Computed values

Formula, Symmetry, System, Method, Remark, Result, observed
BaAlGaTe4, P-42m, -, DFT (LDA), -, mean electron effective mass 0.24 m_e, -
YNbO4, I41/amd, -, N12-SX, -, calculated smallest direct gap 5.949 eV, YNbO4 (C2/c): optical gap = 4.4 eV (luminescence excitation spectrum)
TaRuCo, P63/mmc, -, DFT-HSE06, -, elastic constant C33 501.4 GPa; elastic constant C44 96.55 GPa; Poisson's ratio (Hill average) 0.303; longitudinal speed of sound in a polycrystal 5.771 km/s; transverse speed of sound in a polycrystal 3.066 km/s; elastic Debye temperature 429.0 K, -
MgY3N, Pm-3m, -, WC, -, longitudinal speed of sound in a polycrystal 5.704 km/s; transverse speed of sound in a polycrystal 3.371 km/s; elastic Debye temperature 393.4 K, -
Ca2PF, Pmmn, +3% biaxial strain in the (001) plane, evGW0@r2SCAN, -, calculated band gap 2.82 eV, -
boron nitride (BN), Fmm2, [001]–[010] shear strain: +3.6%, DFT (LDA), without LO-TO splitting, highest zone-center phonon frequency 1419 cm-1, "unstrained BN (hexagonal, AA' stacking, P63/mmc): highest zone-centre phonon = 1367 cm⁻¹ (infrared spectroscopy)"
ZrVWSi6, Fmm2, -, DFT (LDA), -, volume 13.9 Å³/atom, -
AsP, P-3m1, at 6 GPa, HSE06+D3(BJ), without LO-TO splitting, highest zone-center phonon frequency 451 cm-1, -
K2AuBr4, P4/mmm, -, DFT-HSE06, -, formation energy -1.19 eV/atom, -
TiTa4Mo, C2/m, -, WC, -, density of states within about 0.2 eV of the Fermi level 1.338 states/eV per atom, -
Na2HgSiS4, I-42m, -3% [110] uniaxial strain, DFT-HSE06, -, lattice constant a 5.459 Å; lattice constant c 12.90 Å; density 3.483 g/cm³; mean distance to the nearest neighbour 2.328 Å; shortest distance from Na to its first shell of neighbours 2.716 Å; longest distance from Na to its first shell of neighbours 2.717 Å, -
K2NaAgO2, P-4m2, -, rVV10, -, volume 17.4 Å³/atom, -
HfAgNiAl, P63mc, -, DFT-PBEsol, -, elastic constant C33 246.7 GPa; elastic constant C44 64.22 GPa; Poisson's ratio (Hill average) 0.309; longitudinal speed of sound in a polycrystal 4.910 km/s; transverse speed of sound in a polycrystal 2.582 km/s; elastic Debye temperature 341.7 K, -
CdI2-type SiS2, P-3m1, "+2.25% uniaxial strain along [11-20], other dimensions held", B3LYP, -, calculated smallest direct gap 3.358 eV, -
TeSe2, C2/m, -3% biaxial strain in the (100) plane, HSE06+D3(BJ), -, volume 28.5 Å³/atom, -
CuAl2O4, Fd-3m, -, DFT-PBEsol, -, net magnetic moment 0.14 μB/atom, -
chalcopyrite CuBSe2, -, -, DFT-r2SCAN, -, lowest optical phonon at the zone centre (negative if imaginary) 78.00 cm⁻¹; mean electronic relative permittivity 8.838; long-wavelength refractive index (mean over directions) 2.973, -
Ge3N4, I-43d, -, DFT-r2SCAN, without LO-TO splitting, highest zone-center phonon frequency 857 cm-1, "Ge3N4 (Fd-3m): highest zone-centre phonon = 856 cm⁻¹ (powder, Raman spectroscopy)"
RbAuS, Cmcm, -, DFT-r2SCAN, -, lowest optical phonon at the zone centre (negative if imaginary) 34.31 cm⁻¹, -
Mo2RhCo, Pmmm, +2.4% uniaxial strain along [001], DFT-r2SCAN, -, lowest optical phonon at the zone centre (negative if imaginary) 136.8 cm⁻¹, -
SrI2, R-3m, -, r2SCAN+D3(BJ), -, lowest optical phonon at the zone centre (negative if imaginary) 70.97 cm⁻¹, -
Pb2SeTe, P-3m1, -, r2SCAN+rVV10+SOC, -, formation energy -0.31 eV/atom, -
BaSrHf2O6, R3, at 10 GPa, DFT-PBEsol, -, calculated smallest direct gap 4.695 eV, -
LuZr2NbO8, I-4, -, DFT-HSE06, -, calculated smallest direct gap 5.259 eV, -